Computed values

Ag$_2$In$_2$SeTe$_3$ in C2, +1.2% (001) biaxial strain
functional: GGA-PBEsol
V/N: 31.6 A^3/atom

Ge$_2$SiN$_4$ in Cc, under 4 GPa pressure
functional: GGA-PBEsol
V/N: 10.5 A^3/atom

chromium gallium carbide MAX phase, uniaxial [1$\bar{1}$00] strain of +3%
functional: MACE-MPA-0 (machine-learned potential)
V/N: 11.4 A^3/atom

LaNdO3 in P3m1, +0.8% biaxial strain in the (0001) plane
functional: LDA
V/N: 14.9 A^3/atom

In$_3$BN$_4$ in P3m1
functional: GGA-PBE
V/N: 13.8 A^3/atom

Pb$_6$S$_5$Se in P$\bar{3}$m1, -1.2% (0001) biaxial strain
functional: GGA-PBE
V/N: 27.2 A^3/atom

hafnium oxide in P4$_2$/nmc, +0.5% (001) biaxial strain
functional: PET-OMAD-S (machine-learned potential)
V/N: 11.0 A^3/atom
expt.: unstrained HfO2 (P21/c): volume 11.53 Å³/atom (diffraction)

dizirconium silicide in R$\bar{3}$m
functional: LDA
V/N: 20.5 A^3/atom
expt.: Zr2Si (I4/mcm): volume 19.39 Å³/atom (diffraction)